Simulation summary

Within DFT-PBE, α-LiBi (under an applied pressure of 1 GPa) (remark: without LO-TO splitting) is found to have a highest Γ-point phonon frequency of 272 cm^-1. Within PET-OMAD-S (machine-learned potential), orthorhombic SrHfMo<sub>2</sub>P<sub>6</sub> (Pma2, orthorhombic) (remark: without LO-TO splitting) is found to have a highest Γ-point phonon frequency of 435 cm^-1. Within SevenNet-0 (machine-learned potential), Rb2TeBrF6 (Fm-3m) (remark: without LO-TO splitting) is found to have a highest Γ-point phonon frequency of 417 cm^-1. Within RPBE, InGa2As3 (I-4m2) (+1.6% biaxial strain in the (001) plane, other dimensions held) (remark: without LO-TO splitting) is found to have a highest Γ-point phonon frequency of 228 cm^-1. trigonal KAgCl<sub>2</sub> (P-3m1, trigonal) was studied in PW91 (remark: without LO-TO splitting), where its highest Γ-point phonon frequency equals 173 cm^-1. Within MACE-MPA-0 (machine-learned potential), orthorhombic In<sub>3</sub>AsSb<sub>2</sub> (Imm2, orthorhombic) (-1.5% axial strain in the [100] direction) (remark: without LO-TO splitting) is found to have a highest Γ-point phonon frequency of 198 cm^-1. Within PET-OMat-S (machine-learned potential), Cu3Au-type PdAu<sub>3</sub> (-1.5% axial strain in the [001] direction) (remark: without LO-TO splitting) is found to have a highest Γ-point phonon frequency of 160 cm^-1. As measured, unstrained Li2CO3 (C2/c) has a highest zone-centre phonon of 1468 cm⁻¹ (powder, ATR infrared spectroscopy). Within DFT-PBEsol, zabuyelite (Li<sub>2</sub>CO<sub>3</sub>) (C2/c, monoclinic) (+2.4% biaxial strain parallel to (001)) (remark: without LO-TO splitting) is found to have a highest Γ-point phonon frequency of 1463 cm^-1.